Computed values

formula  space group  system  functional  volume per atom [Å³ per atom]  experimental value
PdNiSi4  R-3m  -  DFT (PBEsol)  14.5  -
CaAgOF  P4/nmm  -  SevenNet-0 (machine-learned potential)  14.5  -
ordered Sn0.5Ge0.125Si0.375  R3m  -1% biaxial strain in the (0001) plane  PET-OMat-S (machine-learned potential)  28.0  -
L12 NiAu3  Pm-3m  -  DFT (PBE)  16.4  -
MgZnO2  P3m1  -  MACE-MPA-0+D3(BJ) (machine-learned potential)  12.0  -
Fe3Co2  C2/m  +1% biaxial strain in the (010) plane  EAM (force field)  11.5  -
YScIn2N4  Cm  +2% biaxial strain in the (100) plane  DFT (r2SCAN)  13.3  -
B-type Sc2O3  -  -  rigid-ion Morse (force field)  11.6  Sc2O3 (Ia-3): volume = 11.96 Å³/atom (diffraction)
MoSeO4  P2/m  at 2.5 GPa  DFT (PBEsol)  11.3  -
ordered Ge0.875Si0.125  C2/m  -  GFN1-xTB (tight binding)  24.0  -
KLaZr2O6  I-42m  at 3 GPa  MACE-MPA-0 (machine-learned potential)  14.0  -
BiAlSb2Te6  R3m  -  rev-vdW-DF2  31.7  -
B3PAs2  Imm2  +2.4% biaxial strain in the (100) plane  rev-vdW-DF2  13.8  -
WGeSi2O8  Pm  -  PET-OMAD-S+D3(BJ) (machine-learned potential)  8.9  -
Sn3PbSeS3  P4/mmm  -  SevenNet-l3i5 (machine-learned potential)  26.2  -
ZrVW  Imma  +1.2% biaxial strain in the (010) plane  DFT (PBE)  17.8  -
In6Sb5N  P31m  -  PET-OMAD-S (machine-learned potential)  30.3  -
Cu2SnGeO6  R3  -  SevenNet-l3i5+D3(BJ) (machine-learned potential)  10.5  -
SnSi4C2Ge3  Cm  -2% uniaxial strain along [001]  PET-OMat-S (machine-learned potential)  17.2  -
ordered PtGe0.25Si0.75  Pm  +0.5% uniaxial strain along [010]  DFT (PBE)  15.8  -
CuAu I  -  -  PET-MAD-S 1.6 (machine-learned potential)  14.6  volume = 14.39 Å³/atom (diffraction)
Mo  Fm-3m  -  AM05  15.5  Mo (Im-3m): volume = 15.59 Å³/atom (diffraction)
HfSi4C5  R3m  -  PET-OMat-S (machine-learned potential)  11.6  -
YSc2N3  P-3m1  -  DFT (PBEsol)  12.2  -